First-principles data

With PBE, we obtain for hexagonal RbGaSiO4 [P63] a calculated smallest direct gap of 3.951 eV.

Calculations on orthorhombic W3MoO12 [Amm2] (+2.4% [010] uniaxial strain, lateral dimensions fixed) with PBE0@PBE yield a calculated smallest direct gap of 2.574 eV.

With PBE, we obtain for tetragonal TaSbO5 [I4mm] (at p = 12 GPa) a calculated smallest direct gap of 1.558 eV.

Calculations on rhombohedral CdZn2S3 [R3] (-1% equibiaxial strain in (0001)) with HSE06@PBE yield a calculated smallest direct gap of 2.606 eV.

With GW (G0W0 from PBE), we obtain for wurtzite CdTe a calculated smallest direct gap of 1.447 eV. Experimentally, CdTe (P63mc) has a band gap of 1.47 eV (film, UV-Vis absorption).

Calculations on cubic RuSi [P213] (using the CoSi cell parameters) with WC yield a calculated smallest direct gap of 0.277 eV.

Calculations on a sheet of MoW3S2Se6 with PW91 yield a calculated smallest direct gap of 1.551 eV.

With PBE, we obtain for rhombohedral ScInO3 [R3c] a calculated smallest direct gap of 2.928 eV.

With HSE06@PBE, we obtain for zinc-blende ZnS [F-43m] (-1% equibiaxial strain in (111)) a calculated smallest direct gap of 3.441 eV. In experiments on unstrained ZnS (β, F-43m), the band gap is 3.54 eV (300 K).

Calculations on rhombohedral Sr2BN2Br [R-3m] with GW (G0W0 from PBEsol) yield a calculated smallest direct gap of 4.472 eV.

Calculations on cubic BaSrTi2O6 [Fm-3m] with r2SCANh yield a calculated smallest direct gap of 3.072 eV. In the lab, BaSrTi2O6 (alloy, Pm-3m) shows a smallest direct gap of 3.96 eV (film, optical transmittance).

Calculations on rhombohedral Y2In2AlN5 [R-3m] ((0001) in-plane biaxial strain of +3%, no out-of-plane cell relaxation) with PBEsol yield a calculated smallest direct gap of 1.132 eV.

With HSE06, we obtain for ZnSnO2 [P4mm] a calculated smallest direct gap of 2.565 eV.

Calculations on rhombohedral Mg3ZnSn2O8 [R-3m] with AM05 yield a calculated smallest direct gap of 1.187 eV.

With HSE06, we obtain for orthorhombic SnSi2Ge3 [Imm2] (-1.2% equibiaxial strain in (001)) a calculated smallest direct gap of 1.190 eV.

Calculations on hexagonal WSeS [P-6m2] (-1.2% equibiaxial strain in (0001)) with HSE06@PBE yield a calculated smallest direct gap of 2.205 eV. In experiments on WSeS (alloy, P63/mmc), the optical gap is 1.77 eV (1 layer, micro-photoluminescence peak).